{"formula": "Na2TiO3", "sg": "Cmc21, no. 36", "case": "(100) surface", "xc": "r²SCAN", "IP [eV]": 5.11}
{"formula": "NaCl-type tin monoselenide", "case": "(210) surface", "xc": "GGA-PBE", "IP [eV]": 4.28, "experiment": "SnSe (orthorhombic (GeS-type, Pnma)): ionisation energy = 4.92 eV ((100) face, XPS secondary cut-off)"}
{"formula": "tetragonal BiOCl", "sg": "P4/nmm", "case": "(001) surface", "xc": "r²SCAN+rVV10", "IP [eV]": 7.77}
{"formula": "CaBiO2Cl", "sg": "P21/m, no. 11", "case": "(001) surface", "xc": "r²SCAN+rVV10", "IP [eV]": 6.66}
{"formula": "strontium orthotitanate (Sr2TiO4)", "sg": "Pnma, no. 62", "case": "(010) surface", "xc": "r²SCAN", "IP [eV]": 4.26}
{"formula": "Bi2OCl2F2", "sg": "P21/m, no. 11", "case": "(001) surface", "xc": "r²SCAN+rVV10", "IP [eV]": 7.90}
{"formula": "Na2CuP", "sg": "Cmcm, no. 63", "case": "(100) surface", "xc": "r²SCAN", "IP [eV]": 2.35}
{"formula": "orthorhombic calcium chloride", "sg": "Pnnm, no. 58", "case": "(110) surface", "xc": "r²SCAN", "IP [eV]": 7.82}
{"formula": "alpha-zirconium nitride iodide", "case": "(001) surface", "xc": "r²SCAN+D4", "IP [eV]": 6.15}
{"formula": "Y2GeCl2", "sg": "R-3m, no. 166", "case": "(0001) surface", "xc": "r²SCAN+rVV10", "IP [eV]": 4.42}